DFT results

We ran r²SCAN+U on a (201)-oriented surface of HgV2O6 (mercury(II) metavanadate) (C2/m) (on: cation) and found that its adsorption energy of H2O on a metal or metalloid ion is -0.43 eV, its adsorption energy of NH3 on a metal or metalloid ion is -0.73 eV and its adsorption energy of H2O on a metal or metalloid ion less that of NH3 is 0.29 eV.
In experiments on CaGaN (P4/nmm), the volume is 16.05 Å³/atom (diffraction). We ran r²SCAN+rVV10 on CaGaN (P4/nmm) and found that its volume is 15.7 Å³/atom.
When Tb7BiO12 (Pa-3) is calculated with HSE06 (remark: 4f moments left out), the net magnetic moment is 0.00 μB/atom.
We ran r2SCAN on PtZn3(101) surface (I4/mmm) and found that its work function is 4.21 eV.
When MnNi2 (I41/amd) is calculated with r2SCAN, the bulk modulus is 174 GPa.
When Zr30In5BBi18 (P-31m) is calculated with r2SCAN, the formation energy is -0.48 eV/atom.
When Y3ScO6 (Ia-3) is calculated with r2SCAN, the bulk modulus is 153 GPa.
We ran r2SCAN on Sc2HfTaRu4(01-18) surface (R-3m) and found that its work function is 4.22 eV.
We ran r2SCAN on Y4MgSi3 (I4/mcm) and found that its density is 4.16 g/cm³, its energy above competing phases is 23 meV/atom, its cohesive energy is 4.76 eV/atom and its states at Fermi level is 0.64 per eV per atom.
We ran r²SCAN+rVV10 on CsBO2 (cesium metaborate) (R-3c) and found that its elongation of the equilibrium shape is 1, its flatness of the equilibrium shape is 1.65, its share of the equilibrium shape on its main form of face is 45 %, its mean surface energy of the equilibrium shape is 0.35 J/m², its formation energy of a 5 nm particle is -2.417 eV per atom and its sphericity of the equilibrium shape is 0.90.
We ran r2SCAN on CaUO4 (calcium uranate) (R-3m) and found that its electronic permittivity by r2SCAN is 5.63.
When LiMg2Hg2AlS6 (P1) is calculated with r²SCAN+rVV10, the net magnetic moment is 0.00 μB/atom.
When CuCrMo2O8 (P-1) is calculated with r²SCAN+U, the bulk modulus is 21 GPa.
We ran HSE06 on Sr2Si3O8 (P21/c) and found that its calculated least direct gap is 6.13 eV, its calculated band gap with spin-orbit coupling is 6.13 eV, its density is 3.34 g/cm³ and its energy above competing phases is 41 meV/atom.
When Cu7Al (Fm-3m) is calculated with r2SCAN, the net magnetic moment is 0.00 μB/atom.
We ran r2SCAN on Sc8InSeS11 (P-3m1) and found that its net magnetic moment is 0.00 μB/atom.
When NaCo3O6(001) surface (C2/m) is calculated with r²SCAN+U+rVV10, the surface energy is 0.57 J/m2.
When W2Mo2C3O2 (R-3m) is calculated with r2SCAN, the volume is 10.9 Å³/atom.
When the (22-3) surface of CuGaTeS (Cc) is calculated with r²SCAN+rVV10, the surface energy is 0.59 J/m2.
We ran r²SCAN+rVV10 on Cd2Zn5I12 (P21/m) and found that its calculated band gap is 2.72 eV.
When Y2Bi4O8Te (Cmmm) is calculated with r²SCAN+rVV10, the net magnetic moment is 0.00 μB/atom.
We ran r²SCAN+rVV10 on AgTe3 (Im-3m) and found that its bulk modulus is 60 GPa.
When MgSiAs2 (magnesium silicon arsenide) (Pna21) is calculated with LAK, the formation energy is -0.37 eV/atom.
We ran r2SCAN on CsMn6Ni4As2 (I4/mmm) and found that its volume is 17.5 Å³/atom.